[PBEsol] beta-zinc pyrovanadate (C2/m): one-third of the trace of the high-frequency dielectric tensor = 5.601, n_avg (long-wavelength limit, mean over directions) = 2.367
[PBEsol] K3RbNa4Te4 (P-43m): one-third of the trace of the high-frequency dielectric tensor = 3.978, n_avg (long-wavelength limit, mean over directions) = 1.994, linear birefringence (e-ray index minus o-ray index) = 0.000
[PBE+D3(BJ)] Sb2AsPO8 (Pm): one-third of the trace of the high-frequency dielectric tensor = 4.129, n_avg (long-wavelength limit, mean over directions) = 2.032
[PBEsol] MgCdSnGeO6 (R3): one-third of the trace of the high-frequency dielectric tensor = 4.639, n_avg (long-wavelength limit, mean over directions) = 2.154
[PBEsol] Sn2GeSiO8 (Pm): one-third of the trace of the high-frequency dielectric tensor = 4.335, n_avg (long-wavelength limit, mean over directions) = 2.082
[PBEsol] Zn2HfSnO6 (R3): one-third of the trace of the high-frequency dielectric tensor = 4.683, n_avg (long-wavelength limit, mean over directions) = 2.164, linear birefringence (e-ray index minus o-ray index) = -0.035
[AM05] SiGe2N4 (I-42d): one-third of the trace of the high-frequency dielectric tensor = 5.392, n_avg (long-wavelength limit, mean over directions) = 2.322, linear birefringence (e-ray index minus o-ray index) = -0.009
[PBEsol] K3NaSe2O6 (P-3): one-third of the trace of the high-frequency dielectric tensor = 2.771, n_avg (long-wavelength limit, mean over directions) = 1.665, linear birefringence (e-ray index minus o-ray index) = -0.068
[PBEsol] KTlTiF6 (P3m1): one-third of the trace of the high-frequency dielectric tensor = 2.796, n_avg (long-wavelength limit, mean over directions) = 1.672, linear birefringence (e-ray index minus o-ray index) = -0.038
[PBEsol] Li4Cl3F (Pm-3m): one-third of the trace of the high-frequency dielectric tensor = 2.838, n_avg (long-wavelength limit, mean over directions) = 1.685, linear birefringence (e-ray index minus o-ray index) = 0.000
[PBE] cubic zinc telluride (remark: doubtful): one-third of the trace of the high-frequency dielectric tensor = 9.172, n_avg (long-wavelength limit, mean over directions) = 3.029 [experiment: electronic permittivity = 7.28, refractive index = 2.79 (at 1064 nm)]
[r2SCAN] Mg4Zn2S3Te3 (Cm): one-third of the trace of the high-frequency dielectric tensor = 5.106, n_avg (long-wavelength limit, mean over directions) = 2.260